At the DFT-PBE level, trigonal CdZnS₂ in P3m1 (biaxially strained by -2% in the (11-20) plane) shows a calculated bandgap energy of 1.5 eV. According to DFT-PBEsol, orthorhombic tantalum(V) oxide (Ta₂O₅) in Cmmm has a calculated bandgap energy of 2.1 eV. As measured, Ta2O5 (phase not stated) has a band gap of 4.0 eV. According to rSCAN, trigonal CoZnTe₂ in P-3m1 (ε_[11-20] = -1.5%, uniaxial) has a calculated bandgap energy of 0.0 eV. At the GW (G0W0@PBE) level, LaYS3 in P3m1 (+1% uniaxial strain along [11-20]) shows a calculated bandgap energy of 3.1 eV. Measurements on unstrained LaYS3 (P21/m) find a band gap of 2.0 eV (at an unstated temperature). According to DFT-PBEsol, zinc-blende ScN in F-43m has a calculated bandgap energy of 2.3 eV. As measured, ScN (Fm-3m) has a band gap of 0.9 eV. According to DFT-PBE, rhombohedral NaCrSe₂ in R-3m has a calculated bandgap energy of 0.8 eV. At the HSEsol level, hexagonal NaCdP in P6₃mc shows a calculated bandgap energy of 0.8 eV. At the HSE06@PBE level, trigonal Ga₂AlPAs₂ in P3m1 (biaxially strained by +1% in the (0001) plane) shows a calculated bandgap energy of 1.4 eV. According to PBE0@PBE, Ca4CCl4 in I4/mmm has a calculated bandgap energy of 2.4 eV. At the PBE0@PBE level, CdPbO2 in P4mm shows a calculated bandgap energy of 2.1 eV. According to DFT-r2SCAN, hexagonal Cd₃B₂Sn₃C₂ in P-6m2 ((0001) plane strained biaxially by +1.6%, remaining dimensions unchanged) has a calculated bandgap energy of 0.0 eV. At the GFN1-xTB (tight binding) level, monoclinic Si₃Ge₅ in Pm ((010) plane strained biaxially by +2%, remaining dimensions unchanged) (remark: doubtful: the gap is so narrow that the bands may be crossed or inverted) shows a calculated bandgap energy of 0.0 eV.